DFT results

PW91 gives NaLaZrTiO$_6$ (P2/m, no. 10) (remark: doubtful) a hole mass (harmonic mean over directions) of 1.569 m_e.
DFT-PBEsol predicts that bismuth on the tin site in rock-salt SnP (Fm$\bar{3}$m, no. 225) (substituted fraction x = 1/16) has a density of states within about 0.4 eV of the Fermi level of 0.331 states/eV per atom.
As measured, bulk Sb2Te3 (tetradymite, R-3m) has a band gap of 0.3 eV (298 K). hybrid DFT (HSE06) predicts that a sheet of Sb2Te3 (R-3m) (2 layers) has a calculated band gap of 0.58 eV.
PET-MAD-S 1.6 (machine-learned potential) predicts that the (11$\bar{2}$0) face of Ti$_2$CN (R$\bar{3}$m, no. 166) (t$_{film}$ = 6.1 Å) has a surface energy of 3.44 J/m2.
EAM (force field) gives intermetallic NiAgCu$_2$ (I$\bar{4}$m2, no. 119) a volume of 13.3 Å³/atom.
DFT-PBEsol gives N substituting for O (next to 2 Ir and 1 Ru) in RuIrO4 (Cmmm) (under -1.5% of biaxial strain in the (100) plane ({110} on the underlying tetragonal axes), 1 in 16) a substitution energy of 1.97 eV.
PET-MAD-S 1.6 (machine-learned potential) predicts that neutral silicon on the tin site in ordered Sn$_{0.125}$Si$_{0.375}$Ge$_{0.5}$ (Pmm2, no. 25) (pure-element reservoirs, 32-atom supercell) has a formation energy of -0.14 eV.
DFT (r2SCAN) gives Cs2MoTlF6 (Fm-3m) a magnetic moment of 0.30 μB/atom.
DFT (LDA) predicts that a sheet of Sn8Te3SSe4 (remark: doubtful: the cell and its end members may not have kept one structure) has an energy of mixing from Sn2SSe and Sn2TeSe as such sheets of 0.738 meV/atom.
DFT (LDA) gives the (11$\bar{2}$0) face of intermetallic Co$_2$Pd (P$\bar{3}$m1, no. 164) (t$_{film}$ = 6.6 Å) a density of states within about 0.2 eV of the Fermi level of 1.144 states/eV per atom, a spin polarisation near the Fermi level of -64.46 % and a largest spin moment on one atom of 1.918 μB.
DFT-PBE gives a film with its surfaces parallel to the (0001) planes of Ga$_2$O$_3$ (gallium oxide) (~9 Å thick, outermost Ga replaced by In) an ionization potential of 5.39 eV.
DFT (LDA) gives a (010) film of RhSi (about 9 Å thick) a density of states within about 0.2 eV of the Fermi level of 0.310 states/eV per atom.
DFT-PBE predicts that the (100) face of ordered W$_{0.2}$Mo$_{0.8}$ (C2/m, no. 12) (t$_{film}$ = 19.4 Å) has a surface energy of 2.95 J/m2.
revPBE gives an isolated sheet of InSb$_3$Se$_3$Te$_3$ (remark: doubtful) an electron affinity of 4.68 eV.
HSE06@PBE predicts that a neutral missing sulfur atom (site 1 of 4) in MgZn$_4$S$_4$Se (R3m, no. 160) (supercell of 30 atoms) has a calculated widest gap near the Fermi level of 2.476 eV and a calculated gap between filled and empty levels of 2.476 eV.
DFT-PBEsol predicts that intermetallic WMoIrCo$_5$ (Amm2, no. 38) has a magnetic moment of 0.18 μB/atom.
DFT-PBE gives AlBN$_2$ (P3m1, no. 156) a calculated smallest direct gap of 5.086 eV.
PBE+SOC predicts that TaNbTe5Se3 (P1) (remark: doubtful: it includes the strain energy of another functional's geometry) has an energy of mixing from TaNbTe8 and TaNbSe8 in the P422 structure of -3.100 meV/atom.
rev-vdW-DF2 gives ordered GeSe$_{0.5}$S$_{0.5}$ (Pmc2$_1$, no. 26) a mean distance from S to its 3 nearest neighbours of 2.473 Å.
HSE06+D3(BJ) gives Al substituting for Sn in SnSi3C4 (P-43m) (1 in 8) a calculated widest gap near the Fermi level of 2.091 eV, a calculated gap between filled and empty levels of 0.000 eV and a largest spin moment on one atom of 0.033 μB.
PW91 gives an isolated sheet of ordered GaTe$_{0.5}$Se$_{0.5}$ (R3m, no. 160) (2L) (remark: doubtful) an ionization potential of 5.54 eV.
Experimentally, CdZn3O4 (alloy, P63mc) has a band gap of 2.46 eV (film, near-band-edge luminescence). DFT-PBEsol predicts that a neutral O vacancy (site 1 of 4) in CdZn3O4 (P3m1) (32-atom cell) has a calculated widest gap near the Fermi level of 0.672 eV and a calculated gap between filled and empty levels of 0.672 eV.
DFT-PBEsol predicts that tantalum on the molybdenum site (next to 6 Mo and 2 W) in ordered W$_{0.25}$Mo$_{0.75}$ (Immm, no. 71) (Ta doping level: 16.7%) has a density of states within about 0.4 eV of the Fermi level of 0.511 states/eV per atom.
Measurements on MgSiN2 (Pna21) find a smallest direct gap of 6.35 eV (film, optical transmittance). HSE06@PBE gives the (100) face of orthorhombic MgSiN$_2$ (t$_{film}$ = 13.2 Å) a calculated smallest direct gap of 3.655 eV.